DFT results

MoWO6 in P4mm, -3% biaxial strain in the (001) plane
functional: DFT (r2SCAN)
remark: without LO-TO splitting
highest zone-center phonon frequency: 1110 cm-1

ordered ZnSe0.125Te0.875 in No. 42
functional: PBEsol+D3
calculated band gap: 1.2 eV

VNi3 in No. 166
functional: DFT-PBEsol
volume: 11 Å³/atom
observed: VNi3 (I4/mmm): volume = 11.31 Å³/atom (diffraction)

KTlBa2Br6 in No. 146
functional: DFT (r2SCAN)
calculated smallest direct gap: 4.700 eV

SiGe5O12 in No. 8
functional: DFT-PBEsol
volume: 15 Å³/atom

C3H12InN in No. 160
functional: SCAN+rVV10
remark: doubtful: it relaxed to a cell whose proportions differ from the given one's by over 8%
volume: 10 Å³/atom

BaCoO2 in No. 129
functional: DFT-PBEsol
remark: not the ground state
net magnetic moment: 0.7 μB/atom

C18H10Cl2 in No. 2, under 6 GPa
functional: rev-vdW-DF2
remark: doubtful
mean electron effective mass: 3.79 m_e